Calculated properties

| crystal | space group | system | method | remark | result | experimental value |
|---|---|---|---|---|---|---|
| USbAs | P4/nmm | - | PBEsol+SOC | doubtful | calculated band gap 0.00 eV | - |
| Ir7Al3 | C2/m | - | DFT (r2SCAN) | - | energy of formation -0.52 eV per atom | - |
| Cd3Be2STe4 | Cm | - | hybrid DFT (HSE06) | doubtful | hole mass (harmonic mean over directions) 0.323 m_e | - |
| TaCo6Si5 | Cmmm | at a pressure of 6 GPa | hybrid DFT (HSE06) | - | density of states within about 0.4 eV of the Fermi level 0.284 states/eV per atom | - |
| HfTiFe3Sb2 | R3m | - | DFT (PBEsol) | without LO-TO splitting | top optical phonon 295 cm⁻¹ | - |
| C7H5As | Pc | - | HSE06+D3 | - | calculated smallest direct gap 3.737 eV | - |
| Ti4MnSe8 | R-3m | - | DFT (PBEsol) | - | net moment 0.36 μB per atom | - |
| Sn4GeTe5 | I4/mmm | - | DFT (r2SCAN) | - | volume 31.2 Å³ per atom | - |
| PtAuAg10 | Cm | uniaxial strain ∥ [010]: +0.8% | EAM (force field) | - | energy relative to the unstrained cell 0.515 meV/atom; uniaxial stress, positive in tension 1.221 GPa | - |
| Pb3GeS2Se2 | Cmmm | - | DFT (r2SCAN) | - | energy of formation -0.51 eV per atom | - |
| wolframite InTaO4 | - | +0.5% biaxial strain parallel to (001) | hybrid DFT (HSE06) | - | volume 12.2 Å³ per atom | unstrained InTaO4 (P2/c): volume 11.98 Å³/atom (diffraction) |
| Fe3Ni5 | Cmmm | - | DFT (r2SCAN) | - | net moment 1.55 μB per atom | - |
| CuHg2GaTe4 | I-42m | - | hybrid DFT (HSE06) | - | calculated smallest direct gap 0.532 eV | - |
| CrFe3 | R-3m | - | MACE-MPA-0 (machine-learned potential) | - | shear modulus (Hill average) 83.20 GPa; Young's modulus (Hill average) 213.3 GPa; elastic constant C11 300.7 GPa; elastic constant C12 105.1 GPa; elastic constant C13 84.33 GPa; elastic constant C33 320.0 GPa | - |
| Al6AsP5 | Cm | uniaxial strain ∥ [001]: -2% | DFT (PBEsol) | - | volume 20.7 Å³ per atom | - |
| C25H23NO | C2 | - | r²SCAN+D3(BJ) | doubtful: it includes the strain energy of another functional's geometry | energy of formation -0.09 eV per atom | - |
| KCdCrBr6 | P312 | - | DFT (r2SCAN) | - | net moment 0.33 μB per atom | - |
| Sn2Pb2GeSTe4 | Imm2 | - | HSE06@PBE | - | calculated band gap 0.83 eV | - |
| GeBi2Se2Te2 | R-3m | at 4 GPa | PET-MAD-S 1.6 (machine-learned potential) | - | volume 26.6 Å³ per atom | - |
| Cs2YBiS4 | P2/m | - | DFT (PBEsol) | - | energy of formation -1.36 eV per atom | - |
| NiCu2 | Cmcm | - | r²SCAN-L | - | volume 11.4 Å³ per atom | - |
| TaNiGe | P-62m | - | OFR2 | - | energy of formation -0.36 eV per atom | - |
| BiSeI | P21/m | - | DFT (LDA) | - | mean electron mass 0.21 electron masses | - |
| In5GaP3Sb3 | P3m1 | - | hybrid DFT (HSE06) | doubtful: it includes the strain energy of another functional's geometry | energy of formation -0.20 eV per atom | - |
| rock-salt SnTe | Fm-3m | - | hybrid DFT (HSE06) | - | calculated smallest direct gap 0.244 eV | band gap 0.18 eV (NaCl type, at L) |
| Ba2MoAgO6 | C2/m | - | DFT (PBEsol) | - | density of states within about 0.2 eV of the Fermi level 0.346 states/eV per atom | - |
| Pd4Al3Ga3 | Pc | - | DFT (PBEsol) | - | calculated band gap 0.00 eV | - |
| Li2GeS3 | Imm2 | - | MS-PBEl | - | volume 20.7 Å³ per atom | - |
| monoclinic benzene (C6H6) | P21/c | - | HSE06+D3 | without LO-TO splitting | top optical phonon 3213 cm⁻¹ | - |
| Mg5HgSSe5 | R3 | - | PET-MAD-S 1.6 (machine-learned potential) | - | shear modulus (Hill average) 16.75 GPa; Young's modulus (Hill average) 45.03 GPa; elastic constant C11 72.16 GPa; elastic constant C12 38.89 GPa; elastic constant C13 33.27 GPa; elastic constant C33 79.34 GPa | - |
| Hf2MoCo6Al3 | P4/mmm | +2.4% biaxial strain parallel to (001) | DFT (PBEsol) | - | density of states within about 0.4 eV of the Fermi level 0.691 states/eV per atom; spin polarisation near the Fermi level 4.52 %; largest spin moment on one atom 1.184 μB; mean in-plane stress, positive in tension 6.069 GPa | - |
| Mn4Hg2SeTe5 | Cm | - | hybrid DFT (HSE06) | - | largest spin moment on one atom 4.552 μB | - |